Compound; Symmetry; System; Theory; Remark; Result; measured
Zr2TaTe6; #12; -; rev-vdW-DF2; -; average volume per atom 29 Å³/atom; -
MgCuP; #129; -; HSE06; -; computed Eg 0.7 eV; -
MoPtCo; #11; -; r2SCAN; -; "mean density of states in a window of roughly ±0.2 eV centred on EF 0.649 states/eV per atom; spin polarisation in the vicinity of the Fermi level -22.52 %; largest local spin magnetic moment μ_spin 1.327 Bohr magnetons"; -
PS3F; #7; -; rev-vdW-DF2; -; harmonic mean of the directional hole effective masses 1.116 m_0; -
Hf5Mo4Fe; #123; -; r2SCAN; -; formation energy per atom 0.0 eV/atom; -
Pt3Sn; #225; -; PET-MAD-S 1.6 (machine-learned potential); -; average volume per atom 16 Å³/atom; Pt3Sn (Pm-3m): volume = 16.00 Å³/atom (diffraction)
AgNi6Au; #123; -; PET-OMat-S (machine-learned potential); without LO-TO splitting; highest phonon wavenumber at q = 0 (without LO–TO splitting) 253 cm-1; -
VRuNiPt; Pmmm; -; MACE-MPA-0 (machine-learned potential); -; "G_Hill 133.2 GPa; polycrystalline Young's modulus (Hill) 338.5 GPa; polycrystalline Poisson's ratio ν (Hill average) 0.270; polycrystalline P-wave velocity 5.786 km/s; speed of sound (shear waves, polycrystal) 3.246 km/s; Debye temperature from elastic constants 453.7 K"; -
Ti3Ir2PdZnIn2; #38; -; r2SCAN; -; average volume per atom 16 Å³/atom; -
Mn4Co8ZnIn3; #221; (110) in-plane biaxial strain of +0.5%; r2SCAN; doubtful; average volume per atom 13 Å³/atom; -
Fe3Co2; #139; -; r2SCAN+rVV10; doubtful: it includes the strain energy of another functional's geometry; formation energy per atom -0.1 eV/atom; -
SnS2; -; nanosheet, strained +3% along both in-plane axes; HSE06@PBE; -; computed Eg 2.5 eV; -
Cr2FePt9; #123; -; PET-OMat-S (machine-learned potential); -; average volume per atom 15 Å³/atom; -
MnTcF6; #225; moments aligned ferromagnetically; PBEsol+U; -; average volume per atom 16 Å³/atom; -
ordered ScTe0.75Se0.25; #221; 50% unlike-species pairs, Imma ordering; PBEsol; -; mean density of states in a window of roughly ±0.4 eV centred on EF 0.772 states/eV per atom; -
C3H9ClSn; P21/m; -; HSE06+D3; -; effective mass of electrons 0.56 m_0; -